Computed values

- Co₈Ge (I4/mmm): r2SCAN lattice constant a 7.518 Å, unit cell dimension c 3.549 Å
- Mg₂Cd₃SSe₄ (Cm): r2SCAN lattice constant a 7.346 Å, lattice parameter b 4.246 Å, unit cell dimension c 17.52 Å, mass per unit volume 4.503 g/cm^3, mean NN distance 2.580 Å, average distance d_avg from Cd to the 4 nearest atoms 2.632 Å
- wurtzite CuH, platinum substituting for copper, 1 in 18: PBEsol lattice constant a 2.857 Å, unit cell dimension c 4.471 Å, average nearest-neighbor distance at the 4-coordinate dopant site 1.795 Å, volume change per atom 1.392 %
- Zr₂Ni₂Ag (P4/mbm): r2SCAN lattice constant a 7.096 Å, unit cell dimension c 3.271 Å
- Ba₅Nb₄O₁₅ (P3̄m1), aluminum substituting for niobium (3-fold site), 1 in 4: r2SCAN lattice constant a 5.731 Å, unit cell dimension c 11.87 Å, average nearest-neighbor distance at the 3-coordinate dopant site 1.866 Å, volume change per atom -2.280 %
- Ti₅Ge₃ (P6₃/mcm), niobium substituting for titanium (8-fold site), 1 in 20: r2SCAN lattice constant a 7.560 Å, unit cell dimension c 5.207 Å, average nearest-neighbor distance at the 8-coordinate dopant site 2.680 Å, volume change per atom 0.529 %
- Sc₄Sb₃Se (Pmm2): r2SCAN lattice constant a 4.089 Å, lattice parameter b 6.821 Å, unit cell dimension c 7.099 Å
- B2 NiMn (Pm-3m), Zn substituting for Mn, 6.25% Zn: PBEsol lattice constant a 2.865 Å, average nearest-neighbor distance at the 8-coordinate dopant site 2.508 Å, volume change per atom -0.394 %
- Mg4LaY (F-43m), Ag substituting for Mg, 1 in 32: r2SCAN lattice constant a 8.644 Å, average nearest-neighbor distance at the 6-coordinate dopant site 2.980 Å, volume change per atom -0.885 %
- In₅Ga₂N₇ (I4̄m2), tin substituting for indium (site 1 of 3), 10% Sn: r2SCAN lattice constant a 3.430 Å, unit cell dimension c 34.16 Å, average nearest-neighbor distance at the 4-coordinate dopant site 2.090 Å, volume change per atom 0.433 %
- Sc₄InGaN₂ (P6̄m2), sulfur substituting for nitrogen, 1 in 8: r2SCAN lattice constant a 3.292 Å, unit cell dimension c 14.42 Å, average nearest-neighbor distance at the 6-coordinate dopant site 2.422 Å, volume change per atom 2.884 %
- MgCd3Hg2Te6 (C2), Al substituting for Hg (site 2 of 2), 1 in 6: r2SCAN lattice constant a 6.522 Å, lattice parameter b 19.68 Å, unit cell dimension c 6.556 Å, average nearest-neighbor distance at the 4-coordinate dopant site 2.670 Å, volume change per atom -0.039 %
- Cs₂AuBr₇ (I4/mmm): r2SCAN lattice constant a 8.112 Å, unit cell dimension c 11.46 Å
- AuAl₇ (Fm3̄m), indium substituting for aluminum (next to 12 Al), 1 in 56: r2SCAN lattice constant a 8.006 Å, average nearest-neighbor distance at the 12-coordinate dopant site 2.896 Å, volume change per atom 0.903 %
- SrSnGe (P3m1), indium substituting for tin, 1 in 9: r2SCAN lattice constant a 4.361 Å, unit cell dimension c 5.345 Å, average nearest-neighbor distance at the 3-coordinate dopant site 2.751 Å, volume change per atom -0.264 %
- NiAl₅ (P3̄m1): r2SCAN lattice constant a 2.799 Å, unit cell dimension c 12.99 Å, mass per unit volume 3.646 g/cm^3, mean NN distance 2.629 Å, smallest interatomic separation 2.458 Å
- Ag4Zn8Ga (Pmm2), Cd substituting for Ag (site 3 of 4), 25% Cd: r2SCAN lattice constant a 2.841 Å, lattice parameter b 4.355 Å, unit cell dimension c 16.98 Å, average nearest-neighbor distance at the 12-coordinate dopant site 2.846 Å, volume change per atom 2.344 %
- SiGe (R3), boron substituting for silicon (site 3 of 4), 1 in 24: r2SCAN lattice constant a 6.722 Å, unit cell dimension c 19.26 Å, average nearest-neighbor distance at the 4-coordinate dopant site 2.122 Å, volume change per atom -1.812 %
- Sr2FeNiO6 (Fm-3m), Cu substituting for Fe, 1 in 4: r2SCAN lattice constant a 7.598 Å, average nearest-neighbor distance at the 6-coordinate dopant site 1.931 Å, volume change per atom 0.246 %
- Ba₂MgAg₇ (P4̄m2), gold substituting for magnesium, 1 in 4: r2SCAN lattice constant a 4.658 Å, unit cell dimension c 11.57 Å, average nearest-neighbor distance at the 8-coordinate dopant site 3.065 Å, volume change per atom -0.218 %
- Nb₆PtAg (Pm3̄), gold substituting for silver, 1 in 4: r2SCAN lattice constant a 5.195 Å, average nearest-neighbor distance at the 12-coordinate dopant site 2.914 Å, volume change per atom -0.023 %
- In₄Ga₃AlSb₈ (Pm): r2SCAN lattice constant a 7.761 Å, lattice parameter b 4.473 Å, unit cell dimension c 14.74 Å
- In4Al3Sb7 (Imm2), Cd substituting for In (site 2 of 2), 1 in 8: r2SCAN lattice constant a 4.494 Å, lattice parameter b 31.67 Å, unit cell dimension c 6.386 Å, average nearest-neighbor distance at the 4-coordinate dopant site 2.793 Å, volume change per atom -0.299 %
- CsCdAs (P4/nmm): HSE06 lattice constant a 4.677 Å, unit cell dimension c 8.885 Å, mass per unit volume 5.471 g/cm^3, mean NN distance 3.089 Å, smallest interatomic separation 2.821 Å
- Chevrel phase CeMo₆Se₈ (R3̄): PBEsol lattice constant a 9.307 Å, unit cell dimension c 11.86 Å; vs observed: a = 9.49, c = 11.98 Å (rhombohedral, hexagonal axes)
- WMoS₃Se (Pmc2₁): HSE06+D3 lattice constant a 3.172 Å, lattice parameter b 5.488 Å, unit cell dimension c 12.72 Å, mass per unit volume 6.822 g/cm^3, mean NN distance 2.403 Å, average interlayer distance d 6.362 Å
- InSnSb (P3m1), gallium substituting for tin, 11.1% Ga: r2SCAN lattice constant a 4.323 Å, unit cell dimension c 5.442 Å, average nearest-neighbor distance at the 6-coordinate dopant site 2.875 Å, volume change per atom -0.610 %
- MgFe₂Pd₉ (P4/mmm): r2SCAN lattice constant a 3.882 Å, unit cell dimension c 11.66 Å
- Ag₄Cu₅ (C2/m): r2SCAN lattice constant a 9.613 Å, lattice parameter b 2.840 Å, unit cell dimension c 9.971 Å, mass per unit volume 9.788 g/cm^3, mean NN distance 2.560 Å, β (conventional cell) 110.9 °
- Tl2HgSnSe4 (I-42m), Te substituting for Se, 25% Te: HSE06 lattice constant a 8.335 Å, unit cell dimension c 7.068 Å, average nearest-neighbor distance at the 2-coordinate dopant site 2.809 Å, volume change per atom 4.535 %
- CsCrSe2 (R-3m), Cl substituting for Se, 1 in 14: r2SCAN lattice constant a 3.916 Å, unit cell dimension c 24.06 Å, average nearest-neighbor distance at the 3-coordinate dopant site 2.784 Å, volume change per atom 0.747 %
- YbAuIn (P-62m): r2SCAN lattice constant a 7.846 Å, unit cell dimension c 3.871 Å, mass per unit volume 11.70 g/cm^3, mean NN distance 2.936 Å, smallest interatomic separation 2.838 Å; vs observed: a = 7.708, c = 4.027 Å (diffraction)